Computed values

crystal & space group & system & theory & remark & result & experiment \\
\hline
M'-type yttrium tantalate & - & - & MACE-MPA-0 (machine-learned potential) & - & volume 12.7 Å³/atom & volume 12.21 Å³/atom (diffraction) \\
Re7B3 & P63mc & neutral O interstitial, 40-atom cell & DFT-r2SCAN & - & density of states within about 0.4 eV of the Fermi level 0.470 states/eV per atom & - \\
As2O3 & P21/c & - & PBE+D3(BJ) & - & computed band gap 3.39 eV & As2O3 (monoclinic, P21/c): band gap 4.0 eV \\
In$_{3}$GaAl$_{2}$P$_{6}$ & P3m1, no. 156 & - & PBEsol+D3(BJ) & - & computed widest gap near the Fermi level 0.827 eV; computed gap between filled and empty levels 0.827 eV & - \\
Ag3In2BiO6 & C2/m & Sn substituting for In, 1 in 6 & DFT-PBEsol & - & lattice constant a 5.873 Å; lattice constant b 10.18 Å; lattice constant c 6.634 Å; mean distance from the doped site to its 6 nearest neighbours 2.113 Å; change in volume per atom 0.613 % & - \\
InGa$_{2}$AlSb$_{4}$ (11$\bar{2}$0) surface & R3m, no. 160 & 11.0 Å thick layer & DFT-HSE06 & - & electron affinity 3.88 eV & - \\
NbVN2 & P3m1 & (11-20) surface, 7.7 Å film & DFT-PBE & - & work function 3.67 eV & - \\
MgCdI4 & C2/m & - & r2SCAN+D4 & - & volume 35.8 Å³/atom & - \\
MoCoNiCu & I-4m2 & (100) surface, 7.2 Å film & AM05 & doubtful: it includes the strain energy of another functional's geometry & surface energy 3.02 J/m2 & - \\
antimony telluride & Pnma, no. 62 & freestanding sheet, 2-layer & PBE+D3(BJ) & - & mean distance to the nearest neighbour 2.903 Å; height between the outermost atoms 12.78 Å; mean spacing of the layers 6.785 Å & - \\
ordered AlAs$_{0.5}$Sb$_{0.5}$ (11$\bar{2}$0) surface & R3m, no. 160 & 12.7 Å thick layer & DFT-PBEsol & doubtful: it includes the strain energy of another functional's geometry & surface energy 0.63 J/m2 & - \\
NiAs-type chromium monotelluride (10$\bar{1}$0) surface & P6$_{3}$/mmc, no. 194 & 10.5 Å thick layer & revPBE & - & density of states within about 0.2 eV of the Fermi level 0.508 states/eV per atom; spin polarisation near the Fermi level 31.95 %; largest spin moment on one atom 4.017 μB & - \\